Rb2Mn5Te6 (Imm2, #44) / DFT-PBE / cell volume per atom 34.0 A^3/atom
KNaTe (Pnma, #62) / DFT-HSE06 / cell volume per atom 34.0 A^3/atom; vs experimental value: volume 33.78 Å³/atom (diffraction)
Mn3Sb2O6 (P1, #1) / r2SCAN+U / cell volume per atom 17.3 A^3/atom
ScTeI (Pmmn, #59), gap: HSE06, wavelength: 589, thickness: 500 / an independent-particle absorption spectrum (r2SCAN+D4, shifted to HSE06's gap) / calculated absorption onset offset E_onset − E_g 0.44 eV / spread in the absorption edge across light polarizations 0.62 eV / optical absorption coefficient α at 589 nm 6.10 per μm / theoretical maximum solar cell efficiency for a film 500 nm thick 18.1 %
Zr2SBr2 (R-3m, #166) / r2SCAN+D3 / formation energy -1.58 eV per atom
potassium dicyanamide (Imm2, #44) / DFT-r2SCAN / cell volume per atom 23.7 A^3/atom; vs experimental value: KC2N3 (P21/c): volume 17.37 Å³/atom (diffraction)
LiZnHB2O5 (P1, #1) / DFT-HSE06 / cell volume per atom 10.0 A^3/atom
Li3Sn (R-3m, #166) / the RPA on formation and cohesion (on PBEsol's orbitals) (remark: from white Sn) / formation energy from exact exchange plus RPA correlation (EXX+RPA) -0.44 eV per atom
NpOsZn (R3m, #160) / DFT-PBE / cell volume per atom 18.1 A^3/atom
Mg2Co12P7 (P-6, #174) / DFT-r2SCAN / calculated density 6.85 g cm⁻³ / decomposition energy (negative if stable) -29 meV/atom / atomization energy per atom 4.52 eV per atom / DOS at the Fermi level 0.42 per eV per atom
HoSBr (Pmmn) / r2SCAN+rVV10 / cell volume per atom 28.5 A^3/atom
V3Co2N (P4132) / DFT-PBEsol / calculated density 7.48 g cm⁻³ / DOS at the Fermi level 1.12 per eV per atom
Zr4CoSi (I422) / DFT-r2SCAN / formation energy -0.46 eV per atom
Li4Cu2S3 (Fmmm, #69) / r2SCAN+rVV10 / cell volume per atom 16.0 A^3/atom
Co5O4(PO4) (I-4m2) / DFT-r2SCAN / formation energy -1.41 eV per atom
RbBeCl3 (C2/m, #12) / r2SCAN+rVV10 / calculated energy band gap 6.52 eV